Calculated properties

formula	symmetry	system	theory	remark	result	experiment
CuNi3In2	P-6m2, hexagonal	-	MACE-MPA-0 (machine-learned potential)	-	bulk modulus 95 GPa	-
KNbSe3	R3m, rhombohedral	at p = 3 GPa	r2SCAN meta-GGA	-	change in volume -5.991 %	-
Hf2ZrNbO8	Pmm2	+1% biaxial strain in the (001) plane	DFT (PBEsol)	-	lattice constant a 3.591 Å; lattice constant b 3.591 Å; lattice constant c 10.15 Å; density 8.489 g/cm³; mean distance to the nearest neighbour 2.067 Å; shortest distance from O to its first shell of neighbours 2.048 Å	-
Cd2SSe	P3m1, trigonal	-	PET-OMat-S (machine-learned potential)	-	shear modulus (Hill average) 16.09 GPa; Young's modulus (Hill average) 43.48 GPa; elastic constant C11 70.82 GPa; elastic constant C12 40.52 GPa; elastic constant C13 33.62 GPa; elastic constant C33 80.37 GPa	-
Li3OCl	Pm-3m, cubic	-	r2SCAN meta-GGA	-	volume 11.7 Å³ per atom	-
YSb	F-43m	-	PET-OMat-S (machine-learned potential)	-	bulk modulus 36 GPa	YSb (Fm-3m): bulk modulus 58 GPa
In3AlO6	R3	-1.6% uniaxial strain along [0001]	DFT (PBE)	-	energy relative to the unstrained cell 1.886 meV/atom; uniaxial stress, positive in tension -2.989 GPa	-
NiCuSn8	C222	-	DFT (PBEsol)	-	density 7.828 g/cm³; mean distance to the nearest neighbour 2.702 Å; lattice constant a 6.285 Å; lattice constant b 11.50 Å; lattice constant c 6.294 Å; mean distance from the Cu site to its 8 nearest neighbours 2.765 Å	-
RbO4I	F-43m	-	AM05	-	shear modulus (Hill average) 3.10 GPa; Young's modulus (Hill average) 8.37 GPa; elastic constant C11 12.05 GPa; elastic constant C12 8.04 GPa; elastic constant C44 4.14 GPa	-
ZrSSe	-	isolated sheet, biaxially strained in plane by +2%	optB88-vdW	-	mean electron mass 0.52 electron masses	-
Mg5Hg2SeTe6	Imm2, orthorhombic	-	mBJ	-	calculated smallest direct gap 1.955 eV	-
Ti2MoS2Se4	P3m1, trigonal	-	rev-vdW-DF2	-	density 5.264 g/cm³; mean distance to the nearest neighbour 2.491 Å; lattice constant a 3.407 Å; lattice constant c 17.94 Å; mean distance from the Mo site to its 6 nearest neighbours 2.511 Å	-
Rh3Te8	R-3, rhombohedral	-0.75% axial strain in the [1-100] direction	DFT (PBEsol)	-	density of states within about 0.4 eV of the Fermi level 0.338 states/eV per atom; energy relative to the unstrained cell 0.488 meV/atom; uniaxial stress, positive in tension -0.819 GPa	-
MnFe2Co2	Fmmm, orthorhombic	-1% (001) biaxial strain	MEAM (force field)	-	volume 11.4 Å³ per atom	-
beta-Sn3N4	P63/m, hexagonal	-	PBE+D3(BJ)	-	energy of formation 0.21 eV per atom	-
AgCuS	Cmcm, orthorhombic	-3.6% (010) biaxial strain	r2SCAN meta-GGA	-	volume 17.7 Å³ per atom	unstrained AgCuS (Cmcm): volume 18.00 Å³/atom (diffraction)
Cs2CoSe2	Ibam, orthorhombic	-0.8% (100) biaxial strain	DFT (PBEsol)	not the ground state	net moment 0.60 μB per atom	-
MgSn2ZnO4	Pm	-	MACE-MPA-0 (machine-learned potential)	-	energy of formation -1.59 eV per atom	-
trigonal Se	P3221, trigonal	-0.5% (0001) biaxial strain	PBE+D3(BJ)	-	strain normal to the (0001) plane 0.275 %	-
TiS2	P-3m1, trigonal	-	DFT-LDA	-	density of states within about 0.2 eV of the Fermi level 0.215 states/eV per atom; mean Fermi velocity 3.909 10⁵ m/s; energy relative to the Fd-3m structure -24.99 meV/atom; shear modulus (Hill average) 38.17 GPa; Young's modulus (Hill average) 92.15 GPa; Poisson's ratio (Hill average) 0.207	-
WVS2Te2	P3m1, trigonal	-	DFT (PBE)	-	density of states at the Fermi level 0.275 states/eV per atom; spin polarisation near the Fermi level -51.84 %; largest spin moment on one atom 0.842 μB	-
Ti2CN	R-3m, rhombohedral	+1.6% axial strain in the [0001] direction	DFT-LDA	-	density of states within about 0.2 eV of the Fermi level 0.330 states/eV per atom	-
Si7Ge4Sn3	Cm, monoclinic	+2.4% (010) biaxial strain	PET-OMat-S (machine-learned potential)	-	energy relative to the unstrained cell 11.48 meV/atom; mean in-plane stress, positive in tension 3.075 GPa	-
cotunnite-type CaF2	-	-	DFT-LDA	-	mean electron mass 0.53 electron masses	-
MgSiP2	Pna21	-	DFT-LDA	-	calculated band gap 1.86 eV	MgSiP2 (chalcopyrite, I-42d): band gap 2.03 eV
Ba2SrIrO6	Fm-3m, cubic	-	r2SCAN meta-GGA	not the ground state	net moment 0.00 μB per atom	-
WSnS4	Cmmm	at 3 GPa	DFT (PBEsol)	-	volume 20.2 Å³ per atom	-
Zn4STe3	Pmm2, orthorhombic	-	Stillinger-Weber (force field)	-	volume 26.1 Å³ per atom	-
SnGeO2S2	Cmmm	-	DFT (PBE)	-	volume 15.9 Å³ per atom	-
InAlSb2	P3m1, trigonal	-	DFT (PBE)	-	elastic constant C33 88.65 GPa; elastic constant C44 19.18 GPa; Poisson's ratio (Hill average) 0.263; Vickers hardness (empirical estimate) 3.531 GPa; longitudinal speed of sound in a polycrystal 3.901 km/s; transverse speed of sound in a polycrystal 2.214 km/s	-
Fe3Co2Pd	P4/mmm, tetragonal	using the Fe3Co2Ni cell parameters	WC	-	density of states within about 0.2 eV of the Fermi level 0.971 states/eV per atom; spin polarisation near the Fermi level -74.70 %; largest spin moment on one atom 2.755 μB	-
W2PtGa5	P4/mmm	-	DFT (PBEsol)	-	density 12.50 g/cm³; mean distance to the nearest neighbour 2.680 Å; lattice constant a 3.791 Å; lattice constant c 8.423 Å; mean distance from the Ga site to its 12 nearest neighbours 2.789 Å	-